{"formula": "cubic BaTiO3", "sg": "Pm-3m, cubic", "case": "started as Pm-3m", "measured": "BaTiO3 (P4mm): longitudinal speed of sound = 5.47 km/s (thickness mode of piezoelectric plate), transverse speed of sound = 3.03 km/s (density 5.5 g/cm3)", "xc": "MACE-MPA-0 (machine-learned potential)", "polycrystalline longitudinal sound velocity [km s⁻¹]": 7.267, "polycrystalline transverse sound velocity [km s⁻¹]": 4.212, "Debye temperature derived from elastic moduli [K]": 590.3}
{"formula": "rhombohedral TaMnMoP3", "sg": "R3, rhombohedral", "case": "on the lattice of TaWMoP3", "xc": "r²SCAN", "near-Fermi-level density of states (DOS, window half-width ≈ 0.2 eV) [states/eV per atom]": 0.469, "spin polarisation near the Fermi level [%]": 63.06, "highest spin magnetic moment among all atomic sites [Bohr magnetons]": 3.208}
{"formula": "trigonal SnSi2", "sg": "P3m1, trigonal", "xc": "rev-vdW-DF2", "remark": "doubtful: it includes the strain energy of another functional's geometry", "formation energy per atom [eV atom⁻¹]": 0.17}
{"formula": "orthorhombic V7FeO12F4", "sg": "Amm2, orthorhombic", "xc": "r²SCAN", "highest spin magnetic moment among all atomic sites [Bohr magnetons]": 4.130}
{"formula": "C15 LaNi2", "xc": "r²SCAN", "lowest Γ-point phonon frequency excluding acoustic modes (imaginary reported as negative) [cm^-1]": 99.50}
{"formula": "orthorhombic TlYCdN2", "sg": "Pmm2, orthorhombic", "xc": "AM05", "near-Fermi-level density of states (DOS, window half-width ≈ 0.2 eV) [states/eV per atom]": 0.042}
{"formula": "TbNiSb", "sg": "F-43m", "case": "on the lattice of ScNiSb", "xc": "PBE", "highest spin magnetic moment among all atomic sites [Bohr magnetons]": 5.808}
{"formula": "tetragonal ordered W0.5Mo0.5O3", "sg": "P4cc, tetragonal", "case": "-0.8% biaxial strain in the (001) plane", "xc": "MACE-MPA-0 (machine-learned potential)", "strain energy [meV/atom]": 0.879, "mean in-plane stress σ_∥ (positive = tensile) [GPa]": -1.240}
{"formula": "tetragonal ordered Ba0.5Sr0.5TiO3", "sg": "P4/mmm, tetragonal", "xc": "PBEsol", "electron effective mass [m0]": 0.56}
{"formula": "ordered Mg0.5Cd0.5Cl2", "case": "two-dimensional crystal, +1% uniaxial strain in its plane, at right angles to a shortest lattice vector", "xc": "r²SCAN", "electron affinity (EA) [eV]": 3.22}
{"formula": "rhombohedral RbSn2P3O12", "sg": "R-3, rhombohedral", "case": "+0.8% uniaxial strain along [0001]", "measured": "unstrained RbSn2P3O12 (R-3): volume = 13.39 Å³/atom (293 K, diffraction)", "xc": "r²SCAN", "V/N [Å³ per atom]": 13.5}
{"formula": "monoclinic ordered ZnS0.25Se0.375Te0.375", "sg": "Pm, monoclinic", "xc": "PBE0@PBE", "computed E_g (direct) [eV]": 2.038}